Computed values

We ran r2SCAN-L on Ag4Sc5Sn (No. 123) and found that its electronic density of states near the Fermi level (within about 0.2 eV) is 0.900 states/eV per atom. We ran DFT-PBEsol on BaILaO6 (No. 149) (remark: doubtful) and found that its E_f is -2.0 eV/atom. When CGeSi (No. 46) (at a pressure of 4.5 GPa) is calculated with DFT-r2SCAN, the unit cell dimension a is 2.563 Å, the unit-cell edge length b is 5.209 Å, the unit-cell parameter c is 11.79 Å, the theoretical density is 4.755 g/cm^3, the mean distance to the closest neighbouring atom is 1.850 Å and the smallest first-neighbour distance of germanium is 2.120 Å. We ran DFT-HSE06 on AsGa6P3Sb2 (No. 156) and found that its E_f is -0.3 eV/atom. We ran LAK on AlMg6Sn (No. 123) (cell parameters taken from Mg6GaAl) and found that its theoretical band gap Eg is 0.0 eV. When GeMo2SiV12 (No. 202) is calculated with PET-OMat-S (machine-learned potential), the volume is 14 Å³/atom. We ran MVS on Li2O (Pnma) (at 16 GPa) and found that its conduction-band effective mass is 1.11 mₑ. When SrCu2GeSb2 (P-3m1) (on the lattice of SrCu2SnSb2) is calculated with DFT-HSE06, the theoretical band gap Eg is 0.0 eV. We ran DFT-PBEsol on Ti2CuAl3 (P63/mmc) (+2.4% shear strain between [11-20] and [0001]) and found that its electronic density of states near the Fermi level (within about 0.4 eV) is 0.817 states/eV per atom, its spin polarisation near the Fermi level is -6.22 %, its largest atomic spin magnetic moment is 0.264 μB, its energy difference ΔE with respect to the unstrained lattice is 2.327 meV per atom and its shear stress is 2.099 GPa. When YAl3B2N6 (P3m1) (at 10 GPa) is calculated with GLLB-SC, the conduction-band effective mass is 0.63 mₑ. We ran DFT-r2SCAN on AsPaSe (No. 129) (remark: doubtful) and found that its E_f is -1.3 eV/atom. We ran DFT-PBEsol on CoNi2Ru (No. 44) and found that its E_f is 0.1 eV/atom. We ran DFT-r2SCAN on Li5Si (P-62m) and found that its volume is 16 Å³/atom. When Co2ErZr (No. 38) is calculated with DFT-PBEsol, the electronic density of states near the Fermi level (within about 0.2 eV) is 2.210 states/eV per atom, the Fermi-surface average of vF is 0.943 10⁵ m/s, the spin polarisation near the Fermi level is -67.58 %, the largest atomic spin magnetic moment is 2.630 μB and the total energy with respect to the P4/mmm structure is 69.16 meV per atom. When BCTa4 (No. 127) is calculated with DFT-PBEsol, the bulk elastic modulus is 274 GPa. When Ag2S4SnZn (No. 121) (at a pressure of 4.5 GPa) is calculated with GLLB-SC, the theoretical band gap Eg is 1.4 eV. We ran GW (G0W0@r2SCAN) on MgO6Sb2 (No. 162) and found that its theoretical band gap Eg is 4.9 eV. As measured, MgO6Sb2 (P42/mnm) has an optical gap of 4.05 eV (the middle of three measurements from 3.86 to 4.3 eV, at an unstated temperature). When alpha-F2Kr (at a pressure of 1 GPa) is calculated with r2SCAN+D3(BJ) (remark: doubtful), the direction-averaged hole mass mh (harmonic mean) is 2.967 mₑ. When CrPt12Zn3 (No. 123) is calculated with LDA (VWN), the electronic density of states near the Fermi level (within about 0.4 eV) is 0.849 states/eV per atom, the spin polarisation near the Fermi level is 16.96 % and the largest atomic spin magnetic moment is 2.205 μB. When Fe2NbSe9Sr3 (No. 164) is calculated with DFT-PBEsol, the electronic density of states near the Fermi level (within about 0.4 eV) is 0.702 states/eV per atom, the spin polarisation near the Fermi level is -33.70 % and the largest atomic spin magnetic moment is 2.604 μB. When CoIn2Sc3 (No. 123) (at a pressure of 5 GPa) is calculated with PBEsol+SOC (remark: doubtful), the largest atomic spin magnetic moment is 0.552 μB. When GeO5Sc2 (No. 15) (+1% strain applied along the [010] axis) is calculated with DFT-PBEsol, the ε(0) is 12. When Al6Co3PtRu2 (No. 123) is calculated with DFT-r2SCAN, the elastic stiffness coefficient c13 is 136.5 GPa, the elastic stiffness coefficient c33 is 345.5 GPa, the elastic stiffness coefficient c44 is 129.1 GPa, the largest atomic spin magnetic moment is 0.649 μB, the isotropic Poisson ratio (VRH) is 0.260 and the longitudinal sound velocity vl (polycrystalline) is 6.568 km s⁻¹. We ran DFT-r2SCAN on AuCoNi2Se8 (No. 12) and found that its avg. NN distance at the Co site (4 neighbors) is 2.372 Å.